Relaxed structures from a DFT study of Au on Li's site in LiNbO3 (R3c)

They can include metastable forms and reference structures, such as a clean host or a free molecule. Learned potentials proposed many of the starting structures, and made any amorphous part.

A periodic cell (AuLi15Nb16O48, charge +4), relaxed in DD-RSH-CAM with forces of up to 0.20 eV/Å left:
80
Lattice="-5.1376 -8.8986 0 -10.2753 0 0 -5.1376 -2.9662 -9.2559" pbc="T T T"
Au -5.136 -2.964 -9.012
Nb -17.785 -10.34 -8.62
Nb -12.963 -10.229 -8.618
Nb -15.478 -6.113 -8.616
Nb -10.271 -5.929 -8.527
O -9.406 -10.645 -7.765
O -14.785 -4.324 -7.765
O -6.626 -2.824 -7.762
O -12.233 -8.866 -7.655
O -9.244 -7.207 -7.658
O -11.897 -6.191 -7.663
O -6.757 -6.157 -7.662
O -9.683 -4.403 -7.657
O -11.832 -2.765 -7.661
O -14.435 -10.615 -7.643
O -17.376 -8.881 -7.639
O -14.42 -7.199 -7.637
Li -10.287 -8.846 -7.03
Li -12.785 -4.461 -7.05
Li -7.742 -4.485 -7.045
Li -15.406 -8.897 -6.815
Nb -12.839 -7.382 -6.195
Nb -7.731 -7.422 -6.196
Nb -10.254 -2.979 -6.197
Nb -5.133 -2.963 -6.062
O -15.999 -10.35 -5.356
O -13.864 -8.679 -5.357
O -8.747 -8.711 -5.351
O -10.931 -10.353 -5.293
O -16.38 -7.662 -5.348
O -11.22 -7.638 -5.299
O -13.45 -5.865 -5.348
O -8.319 -5.889 -5.306
O -11.285 -4.263 -5.309
O -6.105 -4.29 -5.283
O -8.633 -3.215 -5.342
O -13.776 -3.14 -5.282
Li -10.271 -5.928 -4.798
Li -12.924 -10.374 -4.684
Li -17.935 -10.305 -4.683
Li -15.37 -5.998 -4.685
Nb -15.408 -8.893 -3.91
Nb -10.325 -8.861 -3.909
Nb -7.703 -4.506 -3.912
Nb -12.782 -4.414 -3.913
O -6.768 -9.15 -3.057
O -9.246 -1.289 -3.052
O -11.893 -9.101 -2.982
O -14.808 -7.363 -3.049
O -9.654 -7.366 -2.993
O -11.826 -5.747 -2.992
O -6.723 -5.745 -2.974
O -9.338 -4.682 -2.993
O -4.169 -4.688 -3.008
O -12.207 -2.947 -2.977
O -7.103 -2.939 -3.008
O -4.132 -1.27 -3.006
Li -7.652 -7.456 -2.424
Li -12.897 -7.434 -2.419
Li -10.262 -2.897 -2.414
Li -5.131 -2.964 -2.319
Nb -10.27 -5.926 -1.734
Nb -5.034 -5.861 -1.662
Nb -7.701 -1.599 -1.661
Nb -2.674 -1.422 -1.659
O -13.639 -8.888 -0.685
O -8.327 -8.83 -0.734
O -6.031 -7.368 -0.685
O -11.275 -7.241 -0.722
O -13.763 -6.169 -0.724
O -8.641 -6.138 -0.713
O -10.909 -4.407 -0.719
O -5.722 -4.441 -0.713
O -8.74 -2.79 -0.732
O -3.572 -2.733 -0.717
O -6.127 -1.722 -0.707
O -11.156 -1.537 -0.682
Li -7.63 -4.376 -0.022
Li -2.661 -4.414 -0.019
Li -5.114 -0.091 -0.017

A periodic cell (AuLi15Nb16O48, charge +3, net moment 1 μB), relaxed in DD-RSH-CAM with forces of up to 0.17 eV/Å left:
80
Lattice="-5.1376 -8.8986 0 -10.2753 0 0 -5.1376 -2.9662 -9.2559" pbc="T T T"
Au -5.101 -3 -9.064
Nb -17.806 -10.339 -8.622
Nb -12.945 -10.244 -8.619
Nb -15.435 -6.09 -8.565
Nb -10.274 -5.933 -8.526
O -9.375 -10.669 -7.774
O -6.62 -2.822 -7.793
O -14.439 -10.618 -7.651
O -9.25 -7.215 -7.658
O -11.899 -6.196 -7.659
O -6.759 -6.177 -7.67
O -9.681 -4.402 -7.661
O -11.833 -2.767 -7.665
O -17.372 -8.882 -7.64
O -12.224 -8.873 -7.647
O -14.42 -7.263 -7.637
O -14.747 -4.489 -7.584
Li -7.729 -4.466 -7.051
Li -10.276 -8.878 -7.016
Li -12.785 -4.471 -6.996
Li -15.405 -8.915 -6.835
Nb -12.831 -7.395 -6.188
Nb -7.726 -7.419 -6.196
Nb -10.266 -2.975 -6.204
Nb -5.126 -2.969 -6.102
O -16.006 -10.345 -5.359
O -8.737 -8.714 -5.352
O -8.637 -3.202 -5.354
O -10.91 -10.348 -5.326
O -13.854 -8.691 -5.343
O -16.377 -7.653 -5.346
O -11.214 -7.639 -5.303
O -13.446 -5.881 -5.341
O -8.331 -5.887 -5.326
O -11.29 -4.26 -5.325
O -6.133 -4.267 -5.312
O -13.776 -3.143 -5.292
Li -12.891 -10.37 -4.681
Li -17.94 -10.323 -4.672
Li -15.388 -5.967 -4.665
Li -10.281 -5.926 -4.748
Nb -15.404 -8.892 -3.903
Nb -10.301 -8.863 -3.898
Nb -7.719 -4.482 -3.932
Nb -12.812 -4.418 -3.9
O -11.888 -9.116 -2.998
O -6.76 -9.137 -3.049
O -14.811 -7.364 -3.04
O -9.653 -7.368 -3.003
O -11.835 -5.747 -3.001
O -6.712 -5.714 -3.033
O -9.348 -4.681 -3.009
O -4.182 -4.67 -3.036
O -12.209 -2.941 -2.986
O -7.104 -2.928 -3.023
O -9.257 -1.29 -3.042
O -4.123 -1.278 -3.009
Li -12.897 -7.439 -2.402
Li -7.639 -7.419 -2.391
Li -10.279 -2.897 -2.367
Li -5.128 -2.966 -2.332
Nb -10.287 -5.897 -1.697
Nb -7.687 -1.599 -1.659
Nb -2.652 -1.433 -1.65
Nb -5.086 -5.866 -1.639
O -6.193 -7.16 -0.775
O -13.581 -8.897 -0.722
O -8.325 -8.842 -0.733
O -11.291 -7.24 -0.73
O -13.793 -6.167 -0.713
O -8.684 -6.129 -0.691
O -10.907 -4.401 -0.722
O -5.722 -4.379 -0.732
O -8.72 -2.794 -0.714
O -3.559 -2.737 -0.707
O -6.109 -1.706 -0.71
O -11.154 -1.598 -0.711
Li -7.632 -4.394 -0.021
Li -2.637 -4.412 -0.022
Li -5.11 -0.071 -0.022

A periodic cell (AuLi15Nb16O48, charge +2), relaxed in DD-RSH-CAM:
80
Lattice="-5.1376 -8.8986 0 -10.2753 0 0 -5.1376 -2.9662 -9.2559" pbc="T T T"
Au -5.194 -2.998 -9.136
Nb -17.835 -10.36 -8.625
Nb -15.453 -6.081 -8.627
Nb -12.947 -10.371 -8.454
Nb -10.283 -5.919 -8.533
O -9.424 -10.663 -7.844
O -14.852 -4.337 -7.798
O -17.385 -8.871 -7.663
O -12.255 -8.843 -7.668
O -9.245 -7.207 -7.672
O -11.903 -6.172 -7.671
O -6.755 -6.153 -7.676
O -9.694 -4.392 -7.654
O -14.573 -10.559 -7.644
O -14.426 -7.205 -7.646
O -11.878 -2.774 -7.642
O -6.936 -2.701 -7.387
Li -10.278 -8.873 -7.052
Li -12.844 -4.452 -6.989
Li -15.44 -8.888 -6.863
Li -7.774 -4.475 -6.939
Nb -12.837 -7.406 -6.211
Nb -7.712 -7.404 -6.224
Nb -10.287 -2.966 -6.193
Nb -5.174 -2.969 -6.145
O -13.851 -8.696 -5.357
O -8.719 -8.711 -5.375
O -16.366 -7.653 -5.362
O -13.463 -5.885 -5.364
O -13.811 -3.184 -5.351
O -16.036 -10.346 -5.33
O -10.857 -10.328 -5.336
O -11.205 -7.62 -5.335
O -8.316 -5.882 -5.344
O -11.312 -4.263 -5.33
O -6.118 -4.296 -5.304
O -8.693 -3.211 -5.307
Li -17.968 -10.365 -4.679
Li -12.85 -10.376 -4.679
Li -15.388 -5.976 -4.663
Li -10.272 -5.899 -4.702
Nb -10.27 -8.849 -3.953
Nb -15.414 -8.905 -3.903
Nb -12.808 -4.453 -3.906
Nb -7.691 -4.477 -3.902
O -11.854 -9.149 -3.106
O -7.056 -2.943 -3.061
O -6.761 -9.126 -3.038
O -14.795 -7.382 -3.049
O -9.641 -7.353 -3.011
O -6.718 -5.757 -2.994
O -11.832 -5.745 -3.023
O -9.33 -4.665 -3.016
O -4.195 -4.703 -3.022
O -12.24 -2.939 -3.018
O -9.242 -1.281 -3.031
O -4.111 -1.269 -3.027
Li -12.838 -7.471 -2.394
Li -10.274 -2.903 -2.39
Li -7.639 -7.431 -2.307
Li -5.133 -2.978 -2.341
Nb -10.197 -5.927 -1.657
Nb -2.685 -1.447 -1.657
Nb -5.073 -5.897 -1.646
Nb -7.648 -1.534 -1.649
O -13.159 -8.826 -0.844
O -6.019 -1.787 -0.755
O -11.202 -1.61 -0.761
O -8.333 -8.861 -0.678
O -6.109 -7.339 -0.738
O -11.218 -7.166 -0.67
O -13.776 -6.17 -0.736
O -8.635 -6.14 -0.714
O -5.734 -4.466 -0.702
O -10.892 -4.369 -0.745
O -3.552 -2.774 -0.724
O -8.703 -2.74 -0.712
Li -7.64 -4.444 -0.011
Li -2.631 -4.439 -0.028
Li -5.146 -0.065 -0.019

A periodic cell (AuLi15Nb16O48, charge +1, net moment 1 μB), relaxed in DD-RSH-CAM with forces of up to 0.18 eV/Å left:
80
Lattice="-5.1376 -8.8986 0 -10.2753 0 0 -5.1376 -2.9662 -9.2559" pbc="T T T"
Nb -17.905 -10.359 -8.565
Nb -15.428 -6.031 -8.574
Nb -12.911 -10.369 -8.49
Nb -10.278 -5.923 -8.531
O -14.535 -10.573 -7.654
O -9.345 -10.61 -7.723
O -17.354 -8.854 -7.659
O -12.241 -8.851 -7.661
O -9.25 -7.213 -7.666
O -11.901 -6.173 -7.667
O -6.758 -6.157 -7.666
O -14.829 -4.41 -7.705
O -9.681 -4.399 -7.655
O -14.417 -7.236 -7.646
O -11.859 -2.771 -7.637
O -6.873 -2.718 -7.459
Li -10.266 -8.891 -7.012
Li -12.853 -4.457 -6.982
Li -15.423 -8.897 -6.896
Li -7.748 -4.464 -6.946
Nb -12.834 -7.418 -6.215
Nb -7.702 -7.404 -6.223
Nb -10.285 -2.962 -6.208
Nb -5.157 -2.971 -6.191
O -8.705 -8.705 -5.362
O -13.464 -5.899 -5.362
O -8.316 -5.88 -5.352
O -13.803 -3.201 -5.354
O -16.031 -10.345 -5.333
O -10.855 -10.333 -5.345
O -13.847 -8.704 -5.347
O -16.361 -7.645 -5.348
O -11.206 -7.628 -5.34
O -11.296 -4.265 -5.339
O -6.131 -4.27 -5.322
O -8.679 -3.193 -5.325
Li -17.978 -10.387 -4.676
Li -12.826 -10.374 -4.678
Li -15.404 -5.946 -4.667
Li -10.269 -5.911 -4.679
Nb -15.411 -8.901 -3.895
Nb -10.264 -8.861 -3.942
Nb -12.822 -4.46 -3.924
Nb -7.711 -4.46 -3.917
O -11.862 -9.145 -3.094
O -12.256 -2.941 -3.054
O -7.066 -2.929 -3.056
O -6.758 -9.125 -3.026
O -14.796 -7.382 -3.032
O -9.644 -7.365 -3.02
O -11.839 -5.746 -3.026
O -6.71 -5.732 -3.034
O -9.333 -4.662 -3.03
O -4.201 -4.692 -3.041
O -9.255 -1.281 -3.016
O -4.118 -1.287 -3.041
Li -12.834 -7.461 -2.366
Li -5.135 -2.97 -2.353
Li -10.304 -2.93 -2.364
Li -7.658 -7.402 -2.317
Nb -10.242 -5.927 -1.622
Nb -5.1 -5.879 -1.638
Nb -7.649 -1.534 -1.638
Nb -2.665 -1.474 -1.643
O -13.173 -8.824 -0.817
O -6.218 -7.182 -0.776
O -11.249 -1.784 -0.807
O -8.328 -8.873 -0.685
O -11.236 -7.176 -0.677
O -13.797 -6.163 -0.716
O -8.66 -6.136 -0.701
O -10.884 -4.397 -0.723
O -5.746 -4.419 -0.716
O -3.577 -2.791 -0.728
O -8.692 -2.749 -0.7
O -6.025 -1.758 -0.744
Au -10.306 -0.02 -0.058
Li -7.659 -4.459 -0.009
Li -2.598 -4.438 -0.026
Li -5.153 -0.029 -0.02

A periodic cell (AuLi15Nb16O48), relaxed in DD-RSH-CAM with forces of up to 0.25 eV/Å left:
80
Lattice="-5.1376 -8.8986 0 -10.2753 0 0 -5.1376 -2.9662 -9.2559" pbc="T T T"
Li -15.426 -11.858 -9.255
Nb -17.965 -10.369 -8.506
Nb -12.846 -10.379 -8.504
Nb -15.395 -5.947 -8.505
Nb -10.264 -5.93 -8.516
O -14.479 -10.603 -7.647
O -9.274 -10.583 -7.578
O -17.34 -8.853 -7.641
O -12.22 -8.864 -7.629
O -14.396 -7.251 -7.642
O -9.256 -7.224 -7.645
O -11.893 -6.168 -7.649
O -6.753 -6.168 -7.635
O -14.786 -4.474 -7.573
O -9.653 -4.409 -7.645
O -11.829 -2.774 -7.629
O -6.745 -2.752 -7.569
Li -15.401 -8.902 -6.949
Li -10.259 -8.906 -6.941
Li -12.836 -4.452 -6.943
Li -7.696 -4.45 -6.937
Nb -12.838 -7.422 -6.214
Nb -7.69 -7.412 -6.214
Nb -10.272 -2.958 -6.215
Nb -5.131 -2.966 -6.224
O -16.016 -10.341 -5.34
O -10.863 -10.342 -5.335
O -13.85 -8.708 -5.336
O -8.701 -8.705 -5.338
O -16.351 -7.644 -5.329
O -11.213 -7.642 -5.327
O -13.452 -5.905 -5.338
O -8.314 -5.892 -5.336
O -11.279 -4.262 -5.335
O -6.15 -4.246 -5.332
O -13.791 -3.211 -5.328
O -8.655 -3.188 -5.329
Li -12.828 -10.371 -4.651
Li -15.416 -5.926 -4.651
Li -12.827 -1.492 -4.657
Li -10.26 -5.93 -4.623
Nb -15.401 -8.896 -3.892
Nb -10.265 -8.884 -3.923
Nb -12.82 -4.458 -3.923
Nb -7.71 -4.451 -3.92
O -11.875 -9.146 -3.059
O -6.771 -9.141 -3.053
O -6.685 -5.719 -3.054
O -12.245 -2.938 -3.057
O -14.787 -7.363 -3.04
O -9.644 -7.386 -3.025
O -11.835 -5.747 -3.023
O -9.321 -4.675 -3.027
O -4.193 -4.67 -3.027
O -7.066 -2.927 -3.02
O -9.245 -1.303 -3.043
O -4.13 -1.308 -3.018
Li -12.798 -7.45 -2.334
Li -7.696 -7.363 -2.325
Li -10.308 -2.992 -2.321
Li -5.125 -2.966 -2.335
Nb -10.269 -5.935 -1.572
Nb -5.097 -5.856 -1.62
Nb -7.654 -1.54 -1.617
Nb -2.636 -1.488 -1.622
O -13.212 -8.822 -0.757
O -6.29 -7.025 -0.752
O -11.303 -1.955 -0.754
O -8.31 -8.878 -0.691
O -11.248 -7.214 -0.681
O -13.8 -6.15 -0.681
O -8.674 -6.148 -0.678
O -10.882 -4.451 -0.681
O -5.742 -4.372 -0.723
O -8.694 -2.767 -0.689
O -3.604 -2.787 -0.721
O -6.051 -1.725 -0.711
Au -15.422 -8.906 -0.649
Li -7.689 -4.471 -0.005
Li -12.815 -4.427 0

A periodic cell (AuLi15Nb16O48, charge +2, net moment 2 μB), relaxed in DD-RSH-CAM with forces of up to 0.26 eV/Å left:
80
Lattice="-5.1376 -8.8986 0 -10.2753 0 0 -5.1376 -2.9662 -9.2559" pbc="T T T"
Au -5.135 -2.964 -9.176
Nb -17.858 -10.338 -8.571
Nb -12.932 -10.298 -8.568
Nb -15.437 -6.052 -8.567
Nb -10.274 -5.928 -8.529
O -14.478 -10.592 -7.65
O -9.319 -10.595 -7.687
O -12.234 -8.861 -7.661
O -9.248 -7.212 -7.662
O -11.9 -6.185 -7.665
O -6.759 -6.163 -7.663
O -14.787 -4.427 -7.684
O -9.678 -4.4 -7.662
O -11.832 -2.768 -7.659
O -6.715 -2.774 -7.679
O -17.342 -8.858 -7.646
O -14.416 -7.244 -7.644
Li -10.268 -8.879 -7.001
Li -12.825 -4.462 -6.996
Li -7.729 -4.458 -6.992
Li -15.408 -8.9 -6.864
Nb -12.834 -7.405 -6.204
Nb -7.716 -7.409 -6.205
Nb -10.274 -2.974 -6.205
Nb -5.136 -2.965 -6.156
O -8.721 -8.707 -5.356
O -13.458 -5.888 -5.354
O -8.648 -3.196 -5.351
O -16.017 -10.35 -5.348
O -10.896 -10.345 -5.335
O -13.853 -8.697 -5.348
O -16.369 -7.646 -5.341
O -11.213 -7.639 -5.328
O -8.322 -5.882 -5.337
O -11.289 -4.268 -5.335
O -6.134 -4.265 -5.329
O -13.787 -3.181 -5.329
Li -17.961 -10.362 -4.67
Li -12.861 -10.371 -4.671
Li -15.402 -5.953 -4.67
Li -10.272 -5.928 -4.702
Nb -15.409 -8.895 -3.9
Nb -10.286 -8.871 -3.918
Nb -7.718 -4.469 -3.92
Nb -12.814 -4.448 -3.919
O -11.879 -9.13 -3.04
O -6.762 -9.138 -3.038
O -14.802 -7.373 -3.034
O -9.652 -7.369 -3.018
O -11.834 -5.749 -3.015
O -6.709 -5.721 -3.03
O -9.34 -4.677 -3.021
O -4.192 -4.683 -3.042
O -12.24 -2.945 -3.035
O -7.092 -2.925 -3.041
O -9.261 -1.289 -3.031
O -4.128 -1.289 -3.037
Li -12.869 -7.462 -2.361
Li -7.648 -7.419 -2.358
Li -10.303 -2.92 -2.365
Li -5.139 -2.96 -2.346
Nb -10.272 -5.928 -1.658
Nb -5.081 -5.861 -1.643
Nb -7.68 -1.565 -1.643
Nb -2.654 -1.465 -1.642
O -13.416 -8.848 -0.778
O -6.176 -7.195 -0.779
O -11.234 -1.75 -0.772
O -8.326 -8.859 -0.719
O -11.274 -7.221 -0.715
O -13.79 -6.152 -0.711
O -8.661 -6.15 -0.709
O -10.89 -4.419 -0.716
O -5.744 -4.404 -0.724
O -8.712 -2.779 -0.715
O -3.591 -2.771 -0.727
O -6.083 -1.722 -0.722
Li -7.653 -4.426 -0.017
Li -2.618 -4.418 -0.022
Li -5.136 -0.052 -0.025

A periodic cell (AuLi15Nb16O48, charge +3, atomic moments summing to 0.9 μB), relaxed in r2SCAN:
80
Lattice="-5.1376 -8.8986 0 -10.2753 0 0 -5.1376 -2.9662 -9.2559" pbc="T T T"
Li -12.794 -7.381 -9.243
Li -7.777 -7.411 -9.243
Li -10.257 -3.045 -9.243
Au -5.157 -2.977 -9.096
Nb -17.795 -10.347 -8.605
Nb -15.47 -6.116 -8.609
Nb -12.961 -10.293 -8.539
Nb -10.277 -5.93 -8.528
O -9.424 -10.604 -7.785
O -14.765 -4.35 -7.771
O -12.168 -8.832 -7.663
O -9.265 -7.289 -7.667
O -11.96 -6.126 -7.671
O -6.818 -6.109 -7.659
O -9.614 -4.371 -7.665
O -14.568 -10.522 -7.643
O -17.287 -8.838 -7.648
O -14.435 -7.309 -7.64
O -11.863 -2.851 -7.645
O -6.799 -2.817 -7.584
Li -10.272 -8.885 -7.021
Li -12.844 -4.46 -6.992
Li -7.745 -4.471 -6.968
Li -15.427 -8.896 -6.802
Nb -12.838 -7.397 -6.206
Nb -7.723 -7.415 -6.205
Nb -10.269 -2.98 -6.198
Nb -5.153 -2.976 -6.115
O -13.836 -8.76 -5.35
O -8.715 -8.805 -5.382
O -13.532 -5.85 -5.367
O -16.083 -10.332 -5.342
O -10.978 -10.326 -5.331
O -16.321 -7.61 -5.348
O -11.154 -7.585 -5.335
O -8.396 -5.867 -5.332
O -6.095 -4.376 -5.315
O -11.266 -4.344 -5.324
O -8.589 -3.157 -5.348
O -13.731 -3.123 -5.344
Li -17.954 -10.353 -4.65
Li -10.27 -5.93 -4.71
Li -12.883 -10.382 -4.642
Li -15.386 -5.993 -4.64
Nb -15.411 -8.904 -3.903
Nb -10.296 -8.87 -3.947
Nb -7.698 -4.485 -3.921
Nb -12.799 -4.442 -3.921
O -7.001 -2.92 -3.056
O -11.922 -9.079 -3.041
O -6.816 -9.094 -3.042
O -14.739 -7.35 -3.044
O -9.563 -7.35 -3.025
O -11.855 -5.83 -3.018
O -6.736 -5.815 -2.994
O -9.386 -4.611 -3.015
O -4.235 -4.627 -3.035
O -12.157 -2.924 -3.011
O -9.259 -1.358 -3.039
O -4.153 -1.362 -3.042
Li -12.876 -7.46 -2.356
Li -10.271 -2.915 -2.362
Li -7.651 -7.447 -2.326
Li -5.136 -2.974 -2.304
Nb -10.234 -5.939 -1.706
Nb -5.063 -5.861 -1.659
Nb -7.665 -1.575 -1.654
Nb -2.687 -1.461 -1.665
O -13.429 -8.828 -0.788
O -8.381 -8.836 -0.705
O -6.101 -7.359 -0.746
O -11.216 -7.3 -0.714
O -13.732 -6.128 -0.717
O -8.588 -6.099 -0.724
O -10.986 -4.397 -0.739
O -5.81 -4.408 -0.715
O -8.708 -2.837 -0.712
O -3.556 -2.845 -0.721
O -6.01 -1.693 -0.735
O -11.153 -1.605 -0.748
